DFT results

VNb2N3 (space group P-6m2), under biaxial strain of +2.4% in the (0001) plane / DFT-PBEsol / atomic volume: 10 Å3/atom
Sr2NBr (space group R-3m) / PBE+D3(BJ) / atomic volume: 24 Å3/atom; vs observed: volume = 24.37 Å³/atom (diffraction)
ordered SnS0.5Se0.5 (space group R-3m) / MACE-MPA-0 (machine-learned potential) / atomic volume: 26 Å3/atom
NaCl-type HfC / DFT-PBE / atomic volume: 13 Å3/atom
TiCdO2S (space group P4/mmm) / MACE-MPA-0 (machine-learned potential) / atomic volume: 15 Å3/atom
Zn2Th (space group P6/mmm) / r2SCAN+rVV10 / atomic volume: 21 Å3/atom; vs observed: volume = 21.23 Å³/atom (diffraction)
Ge2SbGaTe5 (space group P3m1), under biaxial strain of +0.75% in the (0001) plane / rev-vdW-DF2 / atomic volume: 29 Å3/atom
Ga2B3N3As2 (space group Cm), at 2 GPa / MACE-MPA-0 (machine-learned potential) / atomic volume: 11 Å3/atom
NiCo2RuSi8 (space group Cm), pressure: 4 GPa / optB88-vdW / atomic volume: 13 Å3/atom
Mn3Ge (space group Pm-3m) / PET-OMat-S (machine-learned potential) / atomic volume: 12 Å3/atom
Pd2CoAs (space group Pnma) / DFT-PBE / atomic volume: 15 Å3/atom
CdBa3P2O (space group P4/mmm) / SevenNet-l3i5 (machine-learned potential) / atomic volume: 33 Å3/atom
ZnLiSb (space group P4/nmm), under biaxial strain of +1.5% in the (100) plane / rev-vdW-DF2 / atomic volume: 22 Å3/atom
ordered NbS0.75Se0.75Te0.5 (space group P3m1) / PBE+D3(BJ) / atomic volume: 21 Å3/atom
GeSi5C6 (space group P31m) / PET-OMat-S (machine-learned potential) / atomic volume: 11 Å3/atom
ordered ZnTe0.75S0.25 (space group Cm), P1 configuration, 46% heteroatomic pairs / PET-OMAD-S (machine-learned potential) / atomic volume: 26 Å3/atom
CsCl-type NiSi / DFT-r2SCAN / atomic volume: 11 Å3/atom; vs observed: NiSi (Pnma): volume = 12.10 Å³/atom (diffraction)
CaF2 (space group Pmc21) / DFT-r2SCAN / atomic volume: 14 Å3/atom; vs observed: CaF2 (Fm-3m): volume = 13.58 Å³/atom (diffraction)
InAgO2 (space group R-3m) / DFT (LDA) / atomic volume: 13 Å3/atom; vs observed: volume = 14.63 Å³/atom (diffraction)
AlCu2InO4 (space group P-3m1) / MACE-MPA-0 (machine-learned potential) / atomic volume: 12 Å3/atom
Mn2OSe (space group P-4m2), under biaxial strain of -1% in the (001) plane / DFT-PBEsol / atomic volume: 16 Å3/atom
Fe2In2CSe (space group P4mm) / DFT-PBEsol / atomic volume: 17 Å3/atom
Ta2HfMgO8 (space group C2) / SevenNet-l3i5 (machine-learned potential) / atomic volume: 11 Å3/atom
ordered W0.75Mo0.25S2 (space group Pmm2), under biaxial strain of -1.2% in the (010) plane / CHGNet 0.3.0+D3(BJ) (machine-learned potential) / atomic volume: 17 Å3/atom
In2ZnSe4 (space group Fd-3m) / DFT-PBEsol / atomic volume: 24 Å3/atom; vs observed: In2ZnSe4 (I-4): volume = 26.60 Å³/atom (diffraction)
Be3ZnO4 (space group Amm2), +0.75% uniaxial strain along [010] / MACE-MPA-0 (machine-learned potential) / atomic volume: 9 Å3/atom
Cu (space group Im-3m) / MACE-MPA-0 (machine-learned potential) / atomic volume: 12 Å3/atom; vs observed: Cu (Fm-3m): volume = 11.49 Å³/atom (180 K, diffraction)
CrHfN2 (space group P-3m1) / MACE-MPA-0 (machine-learned potential) / atomic volume: 11 Å3/atom
ordered Ge0.5Sn0.5O2 (space group Cmmm) / LDA+U / atomic volume: 11 Å3/atom
GaAlN2 (space group P3m1) / PET-OMAD-S (machine-learned potential) / atomic volume: 11 Å3/atom
ordered In0.5Al0.5Sb0.5As0.5 (space group Pmm2) / PET-MAD-S 1.6 (machine-learned potential) / atomic volume: 29 Å3/atom
Ru3LaSiSb (space group P-6m2), +0.8% uniaxial strain parallel to [1-100] / PET-OMAD-S (machine-learned potential) / atomic volume: 18 Å3/atom